## WF5 (C2/c), +1.2% (001) biaxial strain
rVV10 results
remark: without LO-TO splitting
highest Γ-point phonon frequency: 686 1/cm
expt.: unstrained WF5 (C2/m): highest zone-centre phonon = 751 cm⁻¹ (powder, 295 K, ATR infrared spectroscopy)

## AlInTiSc (I4/mmm), lattice parameters set to ZrScInAl values
PET-OMat-S (machine-learned potential) results
remark: without LO-TO splitting
highest Γ-point phonon frequency: 261 1/cm

## CoIrZrMg (F-43m)
MACE-MPA-0 (machine-learned potential) results
remark: without LO-TO splitting
highest Γ-point phonon frequency: 303 1/cm

## TaWMoC3 (R3)
GGA-PBEsol results
remark: without LO-TO splitting
highest Γ-point phonon frequency: 634 1/cm

## RbCsSe2 (Pmc2_1), lattice parameters set to CsRbTe2 values
r²SCAN results
remark: without LO-TO splitting
highest Γ-point phonon frequency: 248 1/cm

## ZnSc3S (Pm-3m)
r²SCAN results
remark: without LO-TO splitting
highest Γ-point phonon frequency: 532 1/cm

## K2HgSnSe4 (I-42m), +1.5% biaxial strain in the (001) plane
r²SCAN results
remark: without LO-TO splitting
highest Γ-point phonon frequency: 237 1/cm

## Ba2O5I (C2), lattice parameters set to Sr2O5I values
GGA-PBEsol results
remark: without LO-TO splitting
highest Γ-point phonon frequency: 680 1/cm

## ZnPdLa2As2O2 (P-4m2)
GGA-PBEsol results
remark: without LO-TO splitting
highest Γ-point phonon frequency: 419 1/cm

## CuPd3 (Pmm2)
PET-OMAD-S (machine-learned potential) results
remark: without LO-TO splitting
highest Γ-point phonon frequency: 237 1/cm

## Au2Mg2Sr2Si3Ge (C2)
GGA-PBEsol results
remark: without LO-TO splitting
highest Γ-point phonon frequency: 407 1/cm

## C2Cl4S2 (P2_1/c)
optB88-vdW results
remark: without LO-TO splitting
highest Γ-point phonon frequency: 808 1/cm

## IrHf2 (I4/mmm)
HSE results
remark: without LO-TO splitting
highest Γ-point phonon frequency: 189 1/cm

## Ca3Sb2S4Te2 (R-3m), (0001) plane strained biaxially by +1.5%, remaining dimensions unchanged
r2SCAN+D3(BJ) results
remark: without LO-TO splitting
highest Γ-point phonon frequency: 308 1/cm

## AlGa6AsSb6 (Imm2), uniaxial strain ε = +0.5% along [100]
PET-OMAD-S (machine-learned potential) results
remark: without LO-TO splitting
highest Γ-point phonon frequency: 318 1/cm

## MgCu2GeSe4 (I-42m)
PET-MAD-S 1.6 (machine-learned potential) results
remark: without LO-TO splitting
highest Γ-point phonon frequency: 285 1/cm

## Ge4C (C2/m)
GGA-PBEsol results
remark: without LO-TO splitting
highest Γ-point phonon frequency: 646 1/cm

## Cd2HgZnTe4 (P3m1), +4.5% shear strain between [0001] and [11-20]
Stillinger-Weber (force field) results
remark: without LO-TO splitting
highest Γ-point phonon frequency: 262 1/cm

## RbICl2 (P6_3/mmc)
r²SCAN results
remark: without LO-TO splitting
highest Γ-point phonon frequency: 278 1/cm

## WSi3C4 (Amm2)
r²SCAN results
remark: without LO-TO splitting
highest Γ-point phonon frequency: 842 1/cm

## H2HgNCl (Pmma), uniaxial strain ε = -0.5% along [010]
rVV10 results
remark: without LO-TO splitting
highest Γ-point phonon frequency: 3238 1/cm

## Mo2VNb (P4/mmm)
GGA-PBEsol results
remark: without LO-TO splitting
highest Γ-point phonon frequency: 284 1/cm

## TlAgSe2 (R-3m)
HISS results
remark: without LO-TO splitting
highest Γ-point phonon frequency: 141 1/cm

## Fe2Ni2Al (R-3m)
GGA-PBEsol results
remark: without LO-TO splitting
highest Γ-point phonon frequency: 353 1/cm